With DFT (PBEsol), we obtain for SrPbHf2S6 (space group Amm2) a mean atomic volume of 23.1 A^3/atom. Calculations on Ba2SnTiO6 (space group P4/mmm) (+4.5% biaxial strain in the (001) plane) with DFT (PBE) yield a mean atomic volume of 14.8 A^3/atom. Calculations on TiTa2IrCo8 (space group Cm) (under biaxial strain of +1% in the (001) plane) with DFT (PBE) yield a mean atomic volume of 12.4 A^3/atom. With DFT (PBEsol), we obtain for Fe6SnGe2Si3 (space group P3m1) (+1.2% [0001] uniaxial strain) a mean atomic volume of 13.6 A^3/atom. With r2SCAN meta-GGA, we obtain for ordered Ge0.3Si0.7 (space group I-4m2) a mean atomic volume of 20.9 A^3/atom. With DFT (PBEsol), we obtain for Sr2InTaO6 (space group I4/m) a mean atomic volume of 13.4 A^3/atom. Experimentally, it has a volume of 13.68 Å³/atom (diffraction). With r2SCAN+D3(BJ), we obtain for titanium dioxide (space group P6_222) a mean atomic volume of 19.6 A^3/atom. Experimentally, TiO2 (P42/mnm) has a volume of 10.40 Å³/atom (diffraction). Calculations on CoPt3Ni4Si8 (space group Pm) with DFT (PBE) yield a mean atomic volume of 13.4 A^3/atom.